Simulation summary

compound & space group & case & functional & remark & ω$_{max}$(Γ) [cm-1] & experimental value \\
\hline
MgZn2Te3 & P3m1 & - & GGA-PBEsol & without LO-TO splitting & 293 & - \\
Pb$_2$SSe & R$\bar{3}$m & - & GGA-PBE & without LO-TO splitting & 182 & - \\
AgTi$_2$ & I4/mmm & at 1.5 gigapascals & PET-OMat-S (machine-learned potential) & without LO-TO splitting & 286 & - \\
AsBaLi & P$\bar{6}$m2 & - & SevenNet-l3i5 (machine-learned potential) & without LO-TO splitting & 318 & - \\
LiGa & Fd-3m & - & LDA & without LO-TO splitting & 394 & - \\
InGaAs2 & P3m1 & -2% biaxial strain in the (10-10) plane & GGA-PBE & without LO-TO splitting & 244 & - \\
C40 CrSi$_2$ & - & - & GGA-PBEsol & without LO-TO splitting & 483 & highest zone-centre phonon = 456 cm⁻¹ (the highest Raman-active mode, at 295 K, by Raman spectroscopy, on a single crystal) \\
BaBr$_2$Cl$_4$Cs$_2$Sn & I4/mmm & - & PET-MAD-S 1.6 (machine-learned potential) & without LO-TO splitting & 248 & - \\
InGaS2 & - & sheet, on the lattice of InGaSe2 & GGA-PBEsol & without LO-TO splitting & 294 & - \\
FeTeS & Pmn21 & +4.5% shear strain between [001] and [100] & PET-OMat-S+D3(BJ) (machine-learned potential) & without LO-TO splitting & 355 & - \\
GaN & - & uniaxially strained by +1% along [1$\bar{1}$00] & Stillinger-Weber (force field) & without LO-TO splitting & 864 & unstrained GaN (P63mc): highest zone-centre phonon = 692 cm⁻¹ (300 K, inelastic x-ray scattering) \\
Sn3HfF10 & Pmmm & - & SevenNet-0 (machine-learned potential) & without LO-TO splitting & 498 & - \\
O$_3$PdSr$_2$ & Immm & uniaxially strained by +2% along [001] & WC & without LO-TO splitting & 673 & - \\
GeSn & F$\bar{4}$3m & +3% (001) biaxial strain & LDA & without LO-TO splitting & 228 & - \\
I$_2$LiN$_2$Sc & P2$_1$/c & - & PET-MAD-S 1.6 (machine-learned potential) & without LO-TO splitting & 1885 & - \\
Sn3N4 & P31c & - & PET-MAD-S 1.6 (machine-learned potential) & without LO-TO splitting & 751 & - \\